## TiVC (space group P21/m)
r2SCAN meta-GGA results
average distance from the Ti site to its 3 nearest neighbors: 2.111 angstrom

## CoPt3 (space group I4/mmm)
DFT (PBEsol) results
density of states within about 0.2 eV of the Fermi energy: 1.269 states/eV per atom
avg. Fermi velocity vF: 3.217 10⁵ m/s
spin polarization near the Fermi level: -19.73 %
G_Hill: 103.2 GPa
Young's modulus (Voigt–Reuss–Hill average): 274.2 GPa
second-order elastic constant C11: 359.9 GPa

## 2H delafossite silver aluminum oxide, -1% biaxial strain in the (0001) plane
PET-OMAD-S (machine-learned potential) results
Tr(κL)/3 at room temperature: 45.54 W/(m·K)
phonon thermal conductivity perpendicular to the c-axis at room temperature: 50.58 W/(m·K)
lattice thermal conductivity in the c direction at room temperature: 35.46 W/(m·K)
directionally averaged lattice thermal conductivity at room temperature without isotope scattering: 46.11 W/(m·K)

## AuIn2 (space group Fm-3m)
CHGNet 0.3.0 (machine-learned potential) results
remark: without LO-TO splitting
highest phonon wavenumber at q = 0 (without LO–TO splitting): 66 cm⁻¹

## Sr2SnTe3 (space group Immm)
DFT (PBEsol) results
remark: without LO-TO splitting
highest phonon wavenumber at q = 0 (without LO–TO splitting): 140 cm⁻¹

## silver diphosphide (space group P2_1/c)
DFT (PBEsol) results
atomic volume: 18.3 Å3/atom
lab value: volume = 18.76 Å³/atom (diffraction)

## In3AlSb2As2 (space group C2)
DD-r²SCANH+SOC results
calculated Eg: 0.69 eV

## FePd3 (space group R-3m)
HSE06 hybrid DFT results
atomic volume: 14.5 Å3/atom

## VBiO5 (space group C2/c)
HSE06 hybrid DFT results
remark: without LO-TO splitting
highest phonon wavenumber at q = 0 (without LO–TO splitting): 944 cm⁻¹

## SrAgCu2 (space group R-3m)
MACE-MPA-0 (machine-learned potential) results
remark: without LO-TO splitting
highest phonon wavenumber at q = 0 (without LO–TO splitting): 184 cm⁻¹

## Co4Ti3Al (space group Im-3m), on the lattice of Co4Ti3Fe
r²SCAN+rVV10 results
total magnetic moment per atom: 0.36 Bohr magnetons per atom

## Ti4AlC2Se (space group P-6m2)
SevenNet-l3i5 (machine-learned potential) results
G_Hill: 73.89 GPa
Young's modulus (Voigt–Reuss–Hill average): 187.6 GPa
second-order elastic constant C11: 236.7 GPa
second-order elastic constant C12: 87.11 GPa
second-order elastic constant C13: 84.72 GPa
second-order elastic constant C33: 234.4 GPa

## Hf2Ta3NbC4 (space group C2)
DFT (PBEsol) results
atomic volume: 13.5 Å3/atom

## Sr4Te3 (space group R-3m), at 0.5 GPa
r2SCAN meta-GGA results
(V − V0)/V0: -1.777 %

## Pb4SnSe3Te2 (space group R3m)
PET-OMAD-S (machine-learned potential) results
heat of formation: -0.44 eV/atom

## wurtzite magnesium selenide, -4.5% biaxial strain in the (10-10) plane
r2SCAN meta-GGA results
min. optical phonon freq. at Γ (imag. as negative): 55.40 cm⁻¹